First-principles data

Experimentally, Ta2AgF12 (P-1) has a volume of 14.84 Å³/atom (diffraction). According to r²SCAN+rVV10, Ta2AgF12 (No. 2) has a volume of 14 Å³ per atom.
According to HSE06 hybrid DFT, the Al-Al pair (Al_Zr–Al_Zr) in monoclinic ZrO2 (No. 14) has a transition level above valence band (0/-2) of 1.82 eV and a transition level below conduction band (0/-2) of 3.39 eV.